1. intermetallic CaMg6Lu (space group P-6m2, no. 187): r²SCAN (remark: without LO-TO splitting) ω_max(Γ) 252 1/cm
2. intermetallic TiFe2Zn (space group P4/mmm, no. 123): SevenNet-0 (machine-learned potential) (remark: doubtful: it relaxed to a cell whose proportions differ from the given one's by over 8%; without LO-TO splitting) ω_max(Γ) 315 1/cm
3. CO2 (carbon dioxide) (space group P4_2/mnm, no. 136), at a pressure of 2 GPa: SevenNet-l3i5+D3(BJ) (machine-learned potential) (remark: without LO-TO splitting) ω_max(Γ) 2317 1/cm [measured: CO2 (alpha-CO2 (cubic), Pa-3): highest zone-centre phonon 2344 cm⁻¹ (film, 65 K, infrared transmission spectroscopy)]
4. Y4STe5 (space group C2/m, no. 12): MACE-MPA-0 (machine-learned potential) (remark: without LO-TO splitting) ω_max(Γ) 195 1/cm
5. AuInGa4Se8 (gold indium gallium selenide) (space group P-42m, no. 111): PBEsol (remark: without LO-TO splitting) ω_max(Γ) 280 1/cm
6. Ti3Co2PdSi3 (space group Amm2): MACE-MPA-0 (machine-learned potential) (remark: without LO-TO splitting) ω_max(Γ) 401 1/cm
7. C5H12Se4 (space group I-4): rVV10 (remark: without LO-TO splitting) ω_max(Γ) 3040 1/cm
8. CuGaSiTe4 (space group I-4, no. 82): MACE-MPA-0 (machine-learned potential) (remark: without LO-TO splitting) ω_max(Γ) 329 1/cm